Simulation summary

Calculations on CuLaOSe [P4/nmm] with LAK yield a computed direct gap E_g^dir of 2.02 eV. As measured, CuLaOSe (P4/nmm) has a band gap of 2.8 eV (direct). Calculations on mcconnellite (CrCuO2) with revPBE+D3 yield a highest Γ-point phonon frequency including LO-TO splitting of 723 1/cm. Calculations on Ba4Ru3O10 [Cmce] with B3LYP yield a computed VBM–CBM gap of 1.89 eV. With r2SCAN+D4, we obtain for Heusler SnMnRh2 [Fm-3m] a formation energy per atom of -0.61 eV/atom. With HSE06+D3, we obtain for orthorhombic FeErO3 a formation energy per atom of -2.86 eV/atom. When it is measured, the formation enthalpy is -1400 kJ/mol (298.15 K, solid-state electrochemical cells and DSC). Calculations on Ce6Si4S17 [P-1] with BLYP yield a formation energy per atom of -1.51 eV/atom. With revTPSS, we obtain for greenockite (CdS) a volume per atom of 25.6 Å^3/atom. Measurements on CdS (P63mc) find a volume of 25.12 Å³/atom (diffraction). With r2SCAN+rVV10, we obtain for half-Heusler TiNiSn [F-43m] a cell length a of 5.887 angstrom. As measured, it has a = 5.931 Å (half-Heusler, synchrotron powder XRD). With DFT-LDA, we obtain for m-HfO2 a cell length a of 5.048 angstrom, a unit cell dimension b of 5.140 angstrom, a c-axis length of 5.215 angstrom and a lattice parameter β of 99.58 deg. In the lab, it shows a = 5.116, b = 5.172, c = 5.295 Å (on the paper's own axes). With PBE+D3, we obtain for Bi3(TeO6)(BO3) [P63] a cell length a of 8.870 angstrom and a c-axis length of 5.801 angstrom. As measured, it has a = 8.751, c = 5.898 Å (293 K, diffraction). Calculations on orthorhombic Ruddlesden–Popper Ni3La4O10 [Cmce] with vdW-DF2 yield a volume per atom of 13.3 Å^3/atom. Measurements on it find a volume of 12.16 Å³/atom (diffraction). Calculations on calciotantite (Ta4CaO11) with HSE06 hybrid DFT (remark: of the electrons alone, at long wavelengths) yield a refractive index (RI) of 2.09 and a birefringence of 0.0543. Calculations on spinel Cr2ZnSe4 with HSE06 hybrid DFT yield a cell length a of 10.551 angstrom. As measured, Cr2ZnSe4 (Fd-3m) has a = 10.443 Å (cubic). Calculations on AgIO3 [Pca21] with SCAN yield a computed VBM–CBM gap of 2.63 eV. In the lab, it shows a band gap of 3.4 eV (approximate value). Calculations on Ti4CdCu3O12 [Im-3] with r2SCAN+D4 yield a cell length a of 7.367 angstrom. In experiments on it, a = 7.384 Å (ceramic). Calculations on cubic TiH2 with r2SCAN+D3 yield a total magnetic moment per atom of 0.07 μB/atom. With r2SCANh, we obtain for ReB4 [P6_3/mmc] a cell length a of 2.918 angstrom and a c-axis length of 10.774 angstrom. As measured, it has a = 2.93, c = 10.815 Å (hexagonal, puckered boron layers linked by B2 dumbbells, 300 K, synchrotron powder XRD). With DFT-LDA, we obtain for LuMnO3 [P63cm] a local spin moment on Mn of 2.90 μB. When it is measured, the ordered moment is 3.3 μB (for Mn, 10 K, neutron powder diffraction). Calculations on Heusler GaHfNi2 with DFT-LDA yield a cell length a of 5.939 angstrom. Measurements on it find a = 6.045 Å (diffraction). Calculations on CdO [Fm-3m] with revPBE yield a longitudinal sound speed of 4.72 km/s, a v_T of 2.33 km/s and a Debye temperature of 324 K. In experiments on it, the Debye temperature is 450 K. With r2SCAN meta-GGA, we obtain for YAg2 [I4/mmm] a volume per atom of 21.2 Å^3/atom. Calculations on cubic Laves phase Pt2Pr with r2SCAN meta-GGA yield a formation energy per atom of -1.12 eV/atom. Calculations on monoclinic MoO2 with vdW-DF-cx yield a local spin moment on Mo of 0.00 μB. With r2SCAN0, we obtain for TbRbSe2 [R-3m] (remark: 4f levels left out) a computed VBM–CBM gap of 3.65 eV. Calculations on wurtzite CuH with LAK yield a bulk modulus B of 97 GPa. In experiments on it, the bulk modulus is 72 GPa (wurtzite, powder, equation of state from earlier experiment). With BEEF-vdW, we obtain for CuAl2-type NiZr2 a volume per atom of 18.6 Å^3/atom. As measured, it has a volume of 18.47 Å³/atom (diffraction). Calculations on AlCr2C MAX phase [P6_3/mmc] with r2SCANh yield a volume per atom of 11.4 Å^3/atom. Calculations on Al2MgO4 spinel with vdW-DF2 yield a cell length a of 8.240 angstrom. In experiments on it, a = 8.083 Å (face-centred cubic). With PET-OMATPES (a learned potential that was trained on r2SCAN), at its own relaxed structure and not DFT's, we obtain for CaF2 [Fm-3m] a volume per atom of 13.5 Å^3/atom. In the lab, it shows a volume of 13.58 Å³/atom (diffraction). Calculations on buetschliite (K2CaC2O6) with vdW-DF2 yield a G (polycrystalline average) of 23.2 GPa, an isotropic modulus of elasticity E of 60.4 GPa, an isotropic Poisson's ratio of 0.302, an elastic modulus C11 of 122 GPa, an elastic modulus C12 of 39.8 GPa and an elastic modulus C13 of 30.1 GPa. With G0W0 from HSE06, we obtain for CdI2-type FeI2 (geometry from r2SCAN+U with rVV10 dispersion) a computed VBM–CBM gap of 3.08 eV. With BLYP, we obtain for TaCl3 [C2/m] (remark: it relaxed far from the starting structure) a cell length a of 6.427 angstrom, a unit cell dimension b of 10.108 angstrom, a c-axis length of 10.877 angstrom and a lattice parameter β of 98.27 deg.